DFT results

According to vdW-DF2, BaAg2Se2 [P-3m1, No. 164] has a lowest optical phonon at the zone centre (negative if imaginary) of 33.85 cm⁻¹.
According to DFT-r2SCAN, TiTaW4 [Cmmm, No. 65] has a lattice constant a of 4.486 Å, a lattice constant b of 9.649 Å, a lattice constant c of 4.492 Å, a density of 16.46 g/cm³ and a mean distance to the nearest neighbour of 2.727 Å.
According to MACE-MPA-0+D3(BJ) (machine-learned potential), beta-beryllia has a volume of 7.1 Å³/atom. In experiments on it, the volume is 6.97 Å³/atom (diffraction).
At the DFT-r2SCAN level, yttrium hypocarbide [Cmcm, No. 63] shows a formation energy of -0.38 eV/atom.
According to r2SCAN+D3(BJ)-ATM, RuIn3 [P4_2/mnm, No. 136] has a volume of 22.3 Å³/atom.
According to MACE-MPA-0 (machine-learned potential), MgRh2NiC [P4/mmm] has a bulk modulus of 170 GPa.
According to DFT-r2SCAN, WTiAl10 [P312, No. 149] has a density of 4.480 g/cm³, a mean distance to the nearest neighbour of 2.757 Å, a lattice constant a of 4.897 Å, a lattice constant c of 8.953 Å and a mean distance from the Ti site to its 12 nearest neighbours of 2.808 Å.
According to optB88-vdW, Sc3Bi2Se [Immm, No. 71] has a density of states within about 0.2 eV of the Fermi level of 0.460 states/eV per atom.
At the DFT-r2SCAN level, CoPt [Pmma, No. 51] (remark: not the ground state) shows a volume of 13.4 Å³/atom. Experimentally, CoPt (P4/mmm) has a volume of 13.34 Å³/atom (diffraction).
According to HISS, Zr3AlC2 [P63/mmc] (on the lattice of Ti3AlC2) has a density of states within about 0.4 eV of the Fermi level of 0.210 states/eV per atom.
At the SevenNet-l3i5 (machine-learned potential) level, Ba2Al3Ag [R-3m, No. 166] shows a formation energy of -0.22 eV/atom.
At the DFT-PBEsol level, Zr5Li [P4/mmm, No. 123] (remark: doubtful) shows a Drude plasma energy (along c) of 2.823 eV.
At the G0W0+BSE level, MgHgO2 [R-3m] (at 4 GPa) shows a refractive index at 589 nm with excitons of 2.537.
At the vdW-DF-cx level, tripotassium phosphide [P6_3/mmc, No. 194] (+1.2% biaxial strain in the (0001) plane) shows a volume of 35.4 Å³/atom.
According to r2SCAN+SOC, Nb3TiCN2 [Imm2, No. 44] has a volume of 11.9 Å³/atom.
At the PET-MAD-S 1.6 (machine-learned potential) level, In2Al5As5Bi2 [R3m, No. 160] shows an elastic constant C44 of 23.12 GPa, a Poisson's ratio (Hill average) of 0.287, a longitudinal speed of sound in a polycrystal of 4.306 km/s, a transverse speed of sound in a polycrystal of 2.353 km/s and an elastic Debye temperature of 260.6 K.
According to PET-OMAD-S (machine-learned potential), Nb3MoAl2C2 [P3m1, No. 156] has a volume of 14.0 Å³/atom.
At the DFT-PBEsol level, Al5NP4 [R3m, No. 160] shows a hole mass (harmonic mean over directions) of 0.370 m_e, a shear modulus (Hill average) of 42.06 GPa, a Young's modulus (Hill average) of 110.0 GPa, an elastic constant C11 of 147.1 GPa and an elastic constant C12 of 71.16 GPa.
According to DFT-PBEsol, MgZn4Se3Te2 [R3m] has an elastic Debye temperature of 236.7 K.
At the DFT-r2SCAN level, Ga5As4P [Imm2, No. 44] shows a volume of 22.2 Å³/atom.
At the DFT-PBEsol level, ScYN2 [Pmmn, No. 59] shows a shear modulus (Hill average) of 139.2 GPa, a Young's modulus (Hill average) of 334.8 GPa, a Poisson's ratio (Hill average) of 0.203, a longitudinal speed of sound in a polycrystal of 8.414 km/s, a transverse speed of sound in a polycrystal of 5.137 km/s and an elastic Debye temperature of 723.1 K.
According to rev-vdW-DF2, Ta8MnMo [P-1, No. 2] (at 5 GPa) has a density of states within about 0.2 eV of the Fermi level of 0.888 states/eV per atom.
At the SevenNet-0 (machine-learned potential) level, Co6Zn3Si2Ge [Cmmm] (+2% biaxial strain in the (001) plane) shows an energy relative to the unstrained cell of 4.438 meV/atom and a mean in-plane stress, positive in tension of 3.091 GPa.
According to rev-vdW-DF2, Hf4RhCd [P4/mmm, No. 123] has a volume of 20.3 Å³/atom.